## InAl4AsSb4 [R3m], (11-20) surface, 6.5 Å film
DFT (LDA) results
valence band maximum below the vacuum level: 5.15 eV

## Rb3As2 [C2/c], (110) surface, 6.3 Å film
DFT-HSE06 results
mean density of states in a window of roughly ±0.2 eV centred on EF: 0.501 states/eV per atom

## SrZrPt2 [P4/mmm], (110) surface, 4.8 Å film
DFT-PBEsol results
mean density of states in a window of roughly ±0.2 eV centred on EF: 0.654 states/eV per atom

## MoZnInF6 [P312], neutral Zn self-interstitial (Zn_{i}), 27-atom supercell
PBEsol+DMFT results
highest long-lived on-site d-electron moment in the paramagnetic (PM) phase: 2.874 Bohr magnetons
maximum short-time (τ = 0) d-shell moment: 2.968 Bohr magnetons

## BaOsF6 [R-3], (11-20) surface plane, 3.7 Å thick
r2SCAN+D3(BJ)-ATM results
electron affinity χ: 4.51 eV

## NaIrS2 [P-3m1]
DFT (LDA) results
CBM effective mass: 0.36 m₀

## Pb3SnSe4 [P4/mmm], (110) surface plane, 12.1 Å thick
DFT-r2SCAN results
electron affinity χ: 3.25 eV

## neptunium nitride [Fm-3m], (001) surface plane, 19.2 Å thick
DFT-PBEsol results
surface energy per unit area: 1.66 J m⁻²

## BaBiBS4 [P-1], In substituting for B, 1 in 6
PET-OMat-S (machine-learned potential) results
substitution energy E_sub: 0.98 eV

## Ag5Al3 [P-4m2], neutral B interstitial defect (B_{i}), silver-rich, 32 atoms/cell
MACE-MPA-0 (machine-learned potential) results
formation enthalpy: 2.32 eV

## K2MnGeF6 [R-3], (10-10) surface plane, 7.0 Å thick
HSE12 results
electron affinity χ: 0.93 eV

## Hf3STe5 [P3m1], Sb atom occupying a Te lattice site (Sb_{Te}) (site 5 of 5), 1 out of 20
HSE06+D3(BJ) results
remark: doubtful: it includes the strain energy of another functional's geometry
substitution energy E_sub: 1.63 eV

## Sn2GeSeTe2 [P3m1], neutral Sn-on-Te antisite (site 3 of 4), 48-atom cell, from the pure elements
DFT-PBEsol results
remark: doubtful
formation enthalpy: 1.17 eV

## silver hexafluoroantimonate(V) [Fm-3m]
SevenNet-0 (machine-learned potential) results
formation enthalpy: -2.01 eV/atom

## Hf2SnSe6 [P-31m], sheet, 4 layers
TASK results
theoretical direct band gap: 1.347 eV

## Y6ScInN8 [P2/m], neutral Sc self-interstitial (Sc_{i}), 32-atom supercell, elemental reference states
MACE-MPA-0 (machine-learned potential) results
formation enthalpy: 4.28 eV

## Ga4NP2As [Pm]
DFT-r2SCAN results
lattice parameter along the a axis: 6.098 Å
b-axis length: 3.713 Å
cell parameter along the c axis: 6.460 Å

## ZrTiGe [P-62m]
PET-MAD-S 1.6 (machine-learned potential) results
bulk elastic modulus: 109 GPa

## zinc sulphide [P3m1], Sn atom occupying a S lattice site (Sn_{S}) (site 8 of 8), 1 out of 24
r2SCAN+D3(BJ) results
remark: doubtful: it includes the strain energy of another functional's geometry
substitution energy E_sub: 5.05 eV

## Ca3MgTi4O12 [Pm]
DFT-HSE06 results
theoretical VBM–CBM gap: 4.04 eV

## ScCuSnS3 [P21/m], neutral Cu self-interstitial (Cu_{i}), 36-atom supercell
DFT-r2SCAN results
maximum host-atom displacement: 0.850 Å

## Ti4CuZn [P4/mmm], (110) surface plane, 4.1 Å thick
DFT-PBEsol results
mean density of states in a window of roughly ±0.2 eV centred on EF: 1.529 states/eV per atom

## In2Ga4BP7 [Cm], Pb atom occupying an In lattice site (Pb_{In}) (site 2 of 2), 1 out of 4
SevenNet-l3i5 (machine-learned potential) results
substitution energy E_sub: 1.15 eV

## Y3Cu2Zn4 [C2/m], (001) surface plane, 7.6 Å thick
PET-MAD-S 1.6 (machine-learned potential) results
surface energy per unit area: 1.11 J m⁻²

## WRh2Al [P4/mmm]
DFT-PBEsol results
mean density of states in a window of roughly ±0.4 eV centred on EF: 0.384 states/eV per atom
Hill shear modulus: 152.6 GPa
E_VRH: 383.7 GPa
single-crystal elastic constant C11: 516.9 GPa
single-crystal elastic constant C12: 111.8 GPa
single-crystal elastic constant C13: 182.7 GPa

## TaW3Mo [Fmm2]
PET-MAD-S 1.6 (machine-learned potential) results
Hill shear modulus: 100.1 GPa
E_VRH: 258.9 GPa
Poisson's ratio (Voigt–Reuss–Hill average): 0.293
aggregate compressional wave velocity VP: 4.498 km/s
speed of sound (shear waves, polycrystal): 2.433 km/s
elastic Debye temperature θD: 319.0 K

## Sr2IrGa2 [C2/m], neutral Ga self-interstitial (Ga_{i}), 30-atom supercell
DFT-PBEsol results
mean density of states in a window of roughly ±0.4 eV centred on EF: 0.634 states/eV per atom

## La2NiPtO6 [C2/m], neutral H interstitial, 30-atom cell
HSEsol results
remark: not the ground state
theoretical maximum gap around the Fermi energy: 1.960 eV
theoretical occupied-unoccupied gap: 1.960 eV
net spin magnetization integrated over the cell: 5 Bohr magnetons
max. atomic spin moment ms: 1.700 Bohr magnetons

## Ta7V6 [R-3m], (10-11) surface plane, 12.9 Å thick
DFT-r2SCAN results
mean density of states in a window of roughly ±0.2 eV centred on EF: 1.061 states/eV per atom

## wurtzite GaP [P63mc]
DFT-HSE06 results
theoretical maximum gap around the Fermi energy: 2.184 eV
theoretical occupied-unoccupied gap: 2.184 eV
expt.: GaP (P63mc): band gap 2.19 eV (nanostructure, film, 10 K, photoluminescence excitation)

## CoNiInSb [P21], (100) surface plane, 14.6 Å thick
DFT-r2SCAN results
work function Φ: 4.44 eV

## ZrNbNO3 [P21], neutral N vacancy (V_{N}), 24-atom supercell, elemental reference states
DFT-HSE06 results
formation enthalpy: 2.89 eV